DFT results

We ran MACE-MPA-0 (machine-learned potential) on Ge<sub>2</sub>MoNiPd<sub>2</sub> (P-4m2, #115) (-0.8% isotropic strain within the (100) plane) and found that its average volume per atom is 15.0 Å^3/atom. We ran PET-OMat-S+D3(BJ) (machine-learned potential) on PbHgSe2 (P3m1) and found that its bulk elastic modulus is 27 GPa. When GeSnTe<sub>2</sub> (Cm, #8) (+0.75% isotropic strain within the (001) plane) is calculated with PBE0, the theoretical energy band gap is 1.11 eV. We ran MACE-MPA-0 (machine-learned potential) on L12 NbZn<sub>3</sub> (Pm-3m, #221) and found that its bulk elastic modulus is 168 GPa. When 2H graphite (carbon) (+2% isotropic strain within the (0001) plane) is calculated with GFN1-xTB (tight binding), the strain energy per atom is 30.23 meV per atom and the average in-plane stress (tensile positive) is 27.02 GPa. When NbHf3O8 (C222) (+2.4% uniaxial strain along [100]) is calculated with DFT (PBEsol), the lattice parameter along the a axis is 5.763 Å, the unit cell dimension b is 10.23 Å, the lattice parameter c is 5.535 Å, the calculated density is 7.698 g/cm3, the mean nearest-neighbour (NN) spacing is 2.044 Å and the shortest Hf–neighbor distance in the first coordination shell is 2.050 Å. Measurements on unstrained FeB4 (Pnnm) find a band gap of 0 eV (a metal, no gap). When oP10-iron tetraboride ((100) plane strained biaxially by -2.4%, remaining dimensions unchanged) is calculated with DFT (PBEsol), the theoretical energy band gap is 0.00 eV. We ran HSE06 hybrid DFT on Cr<sub>4</sub>MgNiO<sub>8</sub> (F-43m, #216) (+3.6% isotropic strain within the (111) plane) and found that its magnetic moment is 1.00 μB/atom. In the lab, CdTe (F-43m) shows a volume of 34.01 Å³/atom (diffraction). When NaCl-type cadmium telluride is calculated with DFT (PBE), the average volume per atom is 28.7 Å^3/atom. When TmSb (P63/mmc) is calculated with DFT (PBE) (remark: doubtful: the average over energy may be far from the value at the Fermi level itself, and can even change the other way), the average DOS within approximately ±0.2 eV of the Fermi level is 3.991 states/eV per atom. When PbSiGe2 (P-4m2) is calculated with r2SCAN meta-GGA (remark: doubtful: differences from other cells or methods may come from unequal k-meshes, smearings or other settings), the bulk elastic modulus is 58 GPa. In experiments on Tl (P63/mmc), the volume is 28.04 Å³/atom (5 K, diffraction). We ran revPBE+D3(BJ) on Tl (thallium) (P6<sub>3</sub>/mmc, #194) and found that its average volume per atom is 29.6 Å^3/atom. When NbScSi<sub>2</sub> (Pmn2<sub>1</sub>, #31) is calculated with PET-MAD-S 1.6 (machine-learned potential), the average volume per atom is 16.4 Å^3/atom. Experiment gives unstrained MnPd (P4/mmm) an ordered moment of 4.4 μB (for Mn, neutron diffraction). When B2 MnPd (Pm-3m) (-1% uniaxial strain along [001]) is calculated with LDA (VWN), the largest on-site spin moment is 3.694 μ_B. We ran PBE+D3(BJ) on HfO<sub>8</sub>Si<sub>2</sub>Ta (C2/m, #12) (-1.5% isotropic strain within the (100) plane) and found that its strain energy per atom is 6.315 meV per atom and its average in-plane stress (tensile positive) is -5.500 GPa. Experiment gives unstrained Cl4Cs6O (R-3c) a volume of 38.18 Å³/atom (diffraction). When Cl<sub>4</sub>Cs<sub>6</sub>O (R-3c, #167) (-2% isotropic strain within the (0001) plane) is calculated with DFT (PBE), the average volume per atom is 39.8 Å^3/atom. As measured, NiBe (Pm-3m) has a density of 6.252 g/cm³ (X-ray density) and a = 2.608 Å (CsCl type (B2)). When B2 nickel beryllide is calculated with r2SCAN meta-GGA, the calculated density is 6.476 g/cm3, the mean nearest-neighbour (NN) spacing is 2.242 Å, the lattice parameter along the a axis is 2.589 Å and the Be-site bond length averaged over the 8 nearest neighbours is 2.242 Å. Measurements on PbS (Fm-3m) find an electron mass of 0.16 m_e (300 K, n-type, 1-17e17 cm-3, apparent Faraday mass assuming spherical energy surfaces, Faraday rotation). We ran PW91 on galena (PbS) (Fm-3m) (+2.4% uniaxial strain along [001]) and found that its electron effective mass is 0.16 mₑ. When Al<sub>2</sub>Ga<sub>3</sub>Sb<sub>5</sub> (R3m, #160) (under 6 GPa) is calculated with DFT (PBE), the average volume per atom is 27.2 Å^3/atom. We ran DFT (PBE) on Br<sub>3</sub>Cl<sub>3</sub>Cs<sub>2</sub>Sn<sub>2</sub> (P-4m2, #115) (remark: doubtful) and found that its mean high-frequency relative permittivity is 4.854 and its n<sub>avg</sub> (long-wavelength limit, mean over directions) is 2.203. When IrCu2Al3 (Cmmm) is calculated with r2SCAN meta-GGA, the longest center-to-vertex distance in the Al coordination polyhedron is 2.988 Å. We ran MACE-MPA-0+D3(BJ) (machine-learned potential) on half-Heusler NiSiTi and found that its polycrystalline P-wave velocity is 6.970 km/s, its transverse wave speed c<sub>T</sub> in a polycrystalline solid is 3.751 km/s and its θ<sub>D</sub>^el is 518.6 K. When L11 CuPt (R-3m, #166) (-0.5% isotropic strain within the (0001) plane) is calculated with DFT-LDA, the average volume per atom is 13.1 Å^3/atom. We ran PBE+D3(BJ) on H<sub>2</sub>PRb<sub>5</sub> (P4/mmm, #123) and found that its average volume per atom is 36.6 Å^3/atom. We ran PET-MAD-S 1.6 (machine-learned potential) on Al<sub>3</sub>NP<sub>2</sub> (P3m1, #156) and found that its G<sub>H</sub> is 54.62 GPa, its modulus of elasticity (Hill average) is 138.1 GPa, its second-order elastic constant C<sub>11</sub> is 157.3 GPa, its second-order elastic constant C<sub>12</sub> is 55.38 GPa, its second-order elastic constant C<sub>13</sub> is 56.17 GPa and its second-order elastic constant C<sub>33</sub> is 241.8 GPa. When Ge<sub>2</sub>HfO<sub>8</sub>Sn (I-4, #82) (+0.8% uniaxial strain parallel to [001]) is calculated with DFT (PBEsol), the theoretical direct band gap is 2.376 eV. We ran DFT (PBE) on HfSnO4 (Cmmm) and found that its electron effective mass is 0.33 mₑ. In experiments on Ga0.5In0.5Sb (alloy, F-43m) at ambient pressure, the band gap is 0.34 eV. When CuPt-ordered InGaSb2 (R3m) (at 4 GPa) is calculated with B3LYP, the theoretical energy band gap is 0.71 eV. When O<sub>6</sub>Sc<sub>2</sub>SrTi (P4/mmm, #123) is calculated with r2SCAN meta-GGA, the harmonic mean of the directional hole effective masses is 0.778 mₑ. When NaSbSn (P4/nmm, #129) is calculated with DFT (PBEsol), the calculated density is 4.507 g/cm3, the mean nearest-neighbour (NN) spacing is 3.060 Å, the lattice parameter along the a axis is 5.417 Å, the lattice parameter c is 6.616 Å and the Sn-site bond length averaged over the 4 nearest neighbours is 3.032 Å. When GeN<sub>8</sub>Si<sub>5</sub> (Pm, #6) is calculated with DFT-LDA, the theoretical direct band gap is 4.219 eV. When SiGe5Sb8 (Pm) is calculated with DFT (PBE), the calculated density is 4.725 g/cm3, the mean nearest-neighbour (NN) spacing is 2.710 Å, the lattice parameter along the a axis is 11.09 Å, the unit cell dimension b is 4.411 Å, the lattice parameter c is 11.26 Å and the ∠(a, c) of the conventional cell is 119.4 deg.